compound & symmetry & system & functional & remark & result & expt. \\
\hline
L12 TaCo$_3$ & - & Al incorporated on the Ta sublattice, substituted fraction x = 1/8 & GGA-PBEsol & - & substitutional energy 0.5 eV & - \\
K$_7$NbAs$_4$ & Pmn2$_1$, #31 & neutral K vacancy (9-fold site), 24-atom supercell & GGA-PBEsol & - & computed largest spacing between adjacent energy levels near the Fermi level 1.155 eV; computed highest occupied to lowest unoccupied eigenvalue gap 0.000 eV & undoped K7NbAs4 (Pmn21): band gap 1.8 eV \\
BaNi2Zn3 & Cmcm & - & vdW-DF2 & - & computed E$_{gap}$ 0.0 eV & - \\
Pt$_5$Al(101) & P4/mmm, #123 & film thickness 10.8 Å & r2SCAN+rVV10+SOC & doubtful: it includes the strain energy of another functional's geometry & surface energy per unit area 2.1 J/m2 & - \\
HfCu$_2$Al & P6$_3$/mmc, #194 & - & r2SCAN+D3(BJ)-ATM & - & mean density of states in a window of roughly ±0.4 eV centred on E$_F$ 0.328 states/eV per atom & - \\
ScAgSnS$_3$(010) & Cmcm, #63 & film thickness 13.7 Å & GGA-PBEsol & - & average nearest-neighbor distance 2.483 Å; extent of the slab's atomic coordinates along the surface normal 11.53 Å; shortest interatomic distance 2.362 Å & - \\
MoNi$_2$Cu & P4/mmm, #123 & - & SevenNet-0 (machine-learned potential) & doubtful: it relaxed to a cell whose proportions differ from the given one's by over 8% & softest optical mode frequency at q = 0 (negative if unstable) 152.1 1/cm & - \\
Y$_2$TaPd$_9$ & P4/mmm, #123 & neutral antisite Y on the Pd sublattice (site 4 of 4), vs. pure elements, 24 atoms/cell & r2SCAN+rVV10+SOC & doubtful: it includes the strain energy of another functional's geometry & energy of formation 2.0 eV & - \\
zirconium dioxide & P4$_2$/nmc, #137 & Ag incorporated on the Zr sublattice, dopant: Ag, 25% & HSE06 hybrid DFT & - & computed largest spacing between adjacent energy levels near the Fermi level 2.631 eV; computed highest occupied to lowest unoccupied eigenvalue gap 0.000 eV & undoped ZrO2 (tetragonal, P42/nmc): band gap 5.8 eV \\
Ca$_3$Mg$_2$Ag & P4/mmm, #123 & In incorporated on the Mg sublattice, substituted fraction x = 1/8 & vdW-DF-cx & - & mean density of states in a window of roughly ±0.4 eV centred on E$_F$ 0.736 states/eV per atom & - \\
GaSn$_7$Si$_6$Ge$_{10}$ & P1, #1 & pair in the far arrangement & GGA-PBEsol & doubtful: the cells may differ in a second way, such as a distortion that only some of them made, so their differences needn't come from the stated change & pair association energy (negative favors association) 0.121 eV & - \\
IrPt$_2$(10-10) & P-3m1, #164 & film thickness 21.5 Å & vdW-DF-cx & doubtful: it includes the strain energy of another functional's geometry & surface energy per unit area 2.5 J/m2 & - \\
Ba$_4$Al$_4$P$_4$ON & Cmmm, #65 & - & r2SCAN-L & - & mean density of states in a window of roughly ±0.4 eV centred on E$_F$ 0.331 states/eV per atom; mixing energy relative to Ba$_2$Al$_2$P$_2$O and Ba$_2$Al$_2$P$_2$N in the I4/mmm structure -12.80 meV/atom & - \\
Ca$_3$Cu$_2$Zn$_2$P$_4$ & P-3m1, #164 & neutral antisite Zn on the P sublattice (4-fold site), 44-atom supercell & HSE06 hybrid DFT & doubtful & computed highest occupied to lowest unoccupied eigenvalue gap 0.000 eV; total spin moment m$_s$ of the cell 0.500 μ_B; largest single-site spin moment (m$_{max}$) 0.026 μ_B & - \\
Hf6TiN7 & R-3 & - & mBEEF & doubtful & mean density of states in a window of roughly ±0.4 eV centred on E$_F$ 0.340 states/eV per atom & - \\
FeNb$_2$Te$_3$S$_3$ & Cm, #8 & - & GGA-PBEsol & - & mean density of states in a window of roughly ±0.4 eV centred on E$_F$ 0.520 states/eV per atom; spin polarization near the Fermi level -39.86 %; largest single-site spin moment (m$_{max}$) 2.541 μ_B & - \\
PtAl$_4$Si & R-3m, #166 & - & MACE-MPA-0 (machine-learned potential) & - & Hill-averaged shear modulus G$_H$ 35.51 GPa; Hill-averaged Young's modulus 94.74 GPa; C11 141.3 GPa; C12 77.35 GPa; C13 65.22 GPa; C33 158.3 GPa & - \\
zinc molybdate & P2/c, #13 & Ga incorporated on the Zn sublattice, substituted fraction x = 1/4 & PBEsol+U & - & computed largest spacing between adjacent energy levels near the Fermi level 2.394 eV; computed highest occupied to lowest unoccupied eigenvalue gap 0.000 eV & undoped ZnMoO4 (wolframite, P2/c): band gap 3.22 eV \\
Pd$_4$Ag$_5$ & I4/mmm, #139 & Mg incorporated on the Ag sublattice (next to 6 Ag and 6 Pd), substituted fraction x = 1/15 & HSE06 hybrid DFT & doubtful & substitutional energy -1.7 eV & - \\
palladium & Fm-3m, #225 & Ta on a lattice site, dopant: Ta, 1.85% & SCAN+rVV10 & - & mean density of states in a window of roughly ±0.4 eV centred on E$_F$ 1.578 states/eV per atom & - \\
ordered Cu$_2$Zn$_{0.5}$Hg$_{0.5}$GeSe$_3$Te & Amm2, #38 & - & MN15 & doubtful: it includes the strain energy of another functional's geometry & mixing energy relative to Cu$_2$HgGeSe$_3$Te and Cu$_2$ZnGeSe$_3$Te in the Amm2 structure 8.386 meV/atom & - \\
Ga$_3$AlNP$_3$ & Pmm2, #25 & In incorporated on the Al sublattice, substituted fraction x = 1/4 & PBEsol+D3(BJ) & doubtful: it includes the strain energy of another functional's geometry & substitutional energy 1.0 eV & - \\
HfVO$_4$(100) & Pmmm, #47 & film thickness 7.7 Å & HSE06 hybrid DFT & - & valence band maximum below the vacuum level 5.6 eV & - \\
ordered Mo$_{0.5}$W$_{0.5}$Te$_2$ & Pmn2$_1$, #31 & - & DFT-LDA & - & mean density of states in a window of roughly ±0.4 eV centred on E$_F$ 0.322 states/eV per atom & - \\
Ba$_2$CaTaO$_6$ & C2/m, #12 & neutral Ba vacancy, vs. pure elements, 30 atoms/cell & r2SCAN+SOC & doubtful: it includes the strain energy of another functional's geometry & energy of formation 9.8 eV & - \\
Ga$_5$NPAs$_3$ & Imm2, #44 & S incorporated on the N sublattice, substituted fraction x = 1/5 & GGA-PBEsol & - & substitutional energy -2.1 eV & - \\
Sn2GeSi9 & P1 & P substituting for Sn (next to 2 Ge and 2 Si), 1 in 4 & SCAN & doubtful: it includes the strain energy of another functional's geometry & substitutional energy -0.1 eV & - \\
SrMg$_2$Au(110) & Cmcm, #63 & film thickness 4.1 Å & BEEF-vdW & - & mean density of states in a window of roughly ±0.2 eV centred on E$_F$ 0.580 states/eV per atom & - \\
Pd8InGa2 & Immm & - & optPBE-vdW & - & mean density of states in a window of roughly ±0.4 eV centred on E$_F$ 0.412 states/eV per atom & - \\
ordered Cd$_{0.75}$Hg$_{0.25}$Se$_{0.5}$Te$_{0.5}$ & Pm, #6 & Sb incorporated on the Se sublattice (next to 3 Cd and 1 Hg), substituted fraction x = 1/8 & r2SCAN meta-GGA & - & substitutional energy 1.9 eV & - \\
GaAlNAs & Cm, #8 & Pb incorporated on the Ga sublattice (next to 3 N), substituted fraction x = 1/9 & OFR2 & - & substitutional energy 1.7 eV & - \\
UO2F2 & R-3m & sheet, 4 layers & r2SCAN+D3(BJ) & - & valence band maximum below the vacuum level 9.1 eV & - \\